Simulation summary

[DD-RSH-CAM] sodium ferrite (space group No. 7), Co on the Fe site (Co(Fe)), sublattice concentration 1/8: calculated largest energy gap near the Fermi level = 5.321 eV, calculated HOMO-LUMO energy gap ΔEHL = 5.321 eV, net spin magnetisation per cell = 1 Bohr magnetons, largest atomic spin magnetic moment = 4.178 Bohr magnetons
[DFT (PBEsol)] ULiBO5 (space group No. 14), neutral O vacancy (V(O)) (site 2 of 5), 32 atoms/cell: calculated largest energy gap near the Fermi level = 2.182 eV, calculated HOMO-LUMO energy gap ΔEHL = 0.000 eV
[DFT (PBEsol)] Sn4Cu3CaO12 (space group No. 204), N on the O site (N(O)), sublattice concentration 1/24: calculated largest energy gap near the Fermi level = 0.229 eV, calculated HOMO-LUMO energy gap ΔEHL = 0.229 eV
[hybrid DFT (HSE06)] ordered Sc0.625In0.375N (space group No. 42), neutral Sc vacancy (V(Sc)) (site 4 of 4), 32 atoms/cell: calculated largest energy gap near the Fermi level = 2.150 eV, calculated HOMO-LUMO energy gap ΔEHL = 0.000 eV, net spin magnetisation per cell = 3 Bohr magnetons, largest atomic spin magnetic moment = 0.324 Bohr magnetons
[DFT (r2SCAN)] RuZrI6 (space group No. 157), neutral antisite Zr on the I sublattice (Zr(I)) (site 2 of 2), 24 atoms/cell (remark: doubtful: a missing or small moment may come from starting with too little spin, or none): calculated largest energy gap near the Fermi level = 0.552 eV, calculated HOMO-LUMO energy gap ΔEHL = 0.000 eV
[hybrid DFT (HSE06)] bixbyite In2O3 (space group Ia-3), Sr substituting for In (site 2 of 2), 1 in 16 (remark: doubtful: the run may have ended in a false, metastable or unconverged electronic or spin state): calculated largest energy gap near the Fermi level = 2.438 eV, calculated HOMO-LUMO energy gap ΔEHL = 0.000 eV, largest atomic spin magnetic moment = 0.127 Bohr magnetons [expt.: undoped In2O3 (bixbyite, Ia-3): band gap 2.9 eV (direct)]
[DFT (PBEsol)] BeZn2Se2Te (space group P3m1): calculated largest energy gap near the Fermi level = 1.336 eV, calculated HOMO-LUMO energy gap ΔEHL = 1.336 eV
[DD-PBE0] zinc-blende cadmium(II) sulfide, C on the S site (C(S)), sublattice concentration 1/16: calculated largest energy gap near the Fermi level = 0.865 eV, calculated HOMO-LUMO energy gap ΔEHL = 0.000 eV, net spin magnetisation per cell = 2 Bohr magnetons, largest atomic spin magnetic moment = 0.633 Bohr magnetons [expt.: undoped CdS (sphalerite, F-43m): band gap 2.42 eV (298 K)]
[HISS] BaTeSe2 (space group No. 15), neutral Se vacancy (V(Se)), 32 atoms/cell: calculated largest energy gap near the Fermi level = 1.404 eV, calculated HOMO-LUMO energy gap ΔEHL = 1.404 eV
[DFT (PBEsol)] zirconium oxide (space group No. 137), Re on the Zr site (Re(Zr)), sublattice concentration 1/16: calculated largest energy gap near the Fermi level = 2.356 eV, calculated HOMO-LUMO energy gap ΔEHL = 0.000 eV [expt.: undoped ZrO2 (tetragonal, P42/nmc): band gap 5.8 eV]
[HISS] two-layer pseudowollastonite (calcium metasilicate) (space group No. 15), Ga on the Si site (Ga(Si)) (site 1 of 2), sublattice concentration 1/6: calculated largest energy gap near the Fermi level = 5.733 eV, calculated HOMO-LUMO energy gap ΔEHL = 0.358 eV, net spin magnetisation per cell = 1 Bohr magnetons, largest atomic spin magnetic moment = 0.400 Bohr magnetons
[DD-r2SCANH] Na5H4F (space group R-3m), neutral H vacancy (site 2 of 2), 40-atom cell: calculated largest energy gap near the Fermi level = 2.990 eV, calculated HOMO-LUMO energy gap ΔEHL = 2.677 eV, net spin magnetisation per cell = 1 Bohr magnetons, largest atomic spin magnetic moment = 0.017 Bohr magnetons
[MGGAC] tetragonal yttrium niobate (space group No. 88): calculated largest energy gap near the Fermi level = 4.643 eV, calculated HOMO-LUMO energy gap ΔEHL = 4.643 eV [expt.: YNbO4 (C2/c): optical gap 4.1 eV (absorbance spectrum)]
[evGW@r2SCAN] Cu2MgSiS4 (space group No. 31), Sb on the Si site (Sb(Si)), sublattice concentration 1/4: calculated largest energy gap near the Fermi level = 1.088 eV, calculated HOMO-LUMO energy gap ΔEHL = 0.881 eV [expt.: undoped Cu2MgSiS4 (Pmn21): band gap 3.2 eV (powder, UV/Vis/NIR diffuse reflectance)]
[WC] double perovskite Mn2CrSbO6, neutral Sb vacancy (V(Sb)), 40 atoms/cell (remark: not the ground state): calculated largest energy gap near the Fermi level = 0.209 eV, calculated HOMO-LUMO energy gap ΔEHL = 0.000 eV
[DFT (PBEsol)] In2CdS2Se2 (space group No. 5), Al on the In site (Al(In)) (site 1 of 2), sublattice concentration 1/10: calculated largest energy gap near the Fermi level = 1.175 eV, calculated HOMO-LUMO energy gap ΔEHL = 1.175 eV [expt.: undoped In2CdS2Se2 (phase not stated): band gap 1.95 eV (298 K)]
[DD-RSH-CAM] NaAg2Cl3 (space group I4/mmm): calculated largest energy gap near the Fermi level = 4.479 eV, calculated HOMO-LUMO energy gap ΔEHL = 4.479 eV
[hybrid DFT (HSE06)] Ca3SbBr3 (space group No. 221): calculated largest energy gap near the Fermi level = 2.407 eV, calculated HOMO-LUMO energy gap ΔEHL = 2.407 eV
[hybrid DFT (HSE06)] Zn3Cd3S4Te2 (space group No. 156): calculated largest energy gap near the Fermi level = 1.345 eV, calculated HOMO-LUMO energy gap ΔEHL = 1.345 eV
[PBE0] In2NP (space group No. 156) (remark: doubtful): calculated largest energy gap near the Fermi level = 0.455 eV, calculated HOMO-LUMO energy gap ΔEHL = 0.455 eV
[hybrid DFT (HSE06)] caesium zirconate (space group No. 63), neutral Cs vacancy (V(Cs)), 36 atoms/cell: calculated largest energy gap near the Fermi level = 5.245 eV, calculated HOMO-LUMO energy gap ΔEHL = 0.090 eV, net spin magnetisation per cell = 1 Bohr magnetons, largest atomic spin magnetic moment = 0.188 Bohr magnetons
[hybrid DFT (HSE06)] BiTl2AsTe4 (space group No. 10), Si on the As site (Si(As)), sublattice concentration 1/4: calculated largest energy gap near the Fermi level = 0.250 eV, calculated HOMO-LUMO energy gap ΔEHL = 0.000 eV
[DFT-LDA] Ga6P5As (space group P31m), Ge substituting for P (site 1 of 2), 1 in 15: calculated largest energy gap near the Fermi level = 0.887 eV, calculated HOMO-LUMO energy gap ΔEHL = 0.000 eV
[hybrid DFT (HSE06)] Cd4Mg2Se5Te (space group No. 1), I on the Se site (I(Se)) (site 5 of 5), sublattice concentration 1/20: calculated largest energy gap near the Fermi level = 1.704 eV, calculated HOMO-LUMO energy gap ΔEHL = 0.000 eV
[DFT (PBEsol)] NbAlSrO5 (space group No. 15), Zn on the Al site (Zn(Al)), sublattice concentration 1/4: calculated largest energy gap near the Fermi level = 3.165 eV, calculated HOMO-LUMO energy gap ΔEHL = 0.000 eV
[hybrid DFT (HSE06)] La3NOS2 (space group C2/m), Br substituting for S (6-fold site), 1 in 8: calculated largest energy gap near the Fermi level = 2.699 eV, calculated HOMO-LUMO energy gap ΔEHL = 0.000 eV
[hybrid DFT (HSE06)] Al5P3AsSb (space group R3m), Ge substituting for As, 1 in 4 (remark: doubtful): calculated largest energy gap near the Fermi level = 0.723 eV, net spin magnetisation per cell = 0.000 Bohr magnetons, largest atomic spin magnetic moment = 0.000 Bohr magnetons
[DFT (r2SCAN)] Cd3Zn4S4Se3 (space group R3m), neutral Zn-on-Cd antisite (site 2 of 3), 42-atom cell: calculated largest energy gap near the Fermi level = 1.413 eV, calculated HOMO-LUMO energy gap ΔEHL = 1.413 eV
[DFT (r2SCAN)] AgNCO (space group No. 148), In on the Ag site (In(Ag)), 16.7% In doping: calculated largest energy gap near the Fermi level = 2.745 eV, calculated HOMO-LUMO energy gap ΔEHL = 2.745 eV
[HSE06+D3(BJ)] In3Ga3P5As (space group P3m1): calculated largest energy gap near the Fermi level = 1.457 eV, calculated HOMO-LUMO energy gap ΔEHL = 1.457 eV
[hybrid DFT (HSE06)] chalcopyrite CdSnAs2 (space group I-42d), Gd substituting for Cd, 1 in 8: calculated largest energy gap near the Fermi level = 0.381 eV, calculated HOMO-LUMO energy gap ΔEHL = 0.000 eV [expt.: undoped CdSnAs2 (I-42d): band gap 0.26 eV]
[hybrid DFT (HSE06)] MoSTe, W on the Mo site (W(Mo)) (8-fold site) in a sheet, sublattice concentration 1/12: calculated largest energy gap near the Fermi level = 1.648 eV, calculated HOMO-LUMO energy gap ΔEHL = 1.648 eV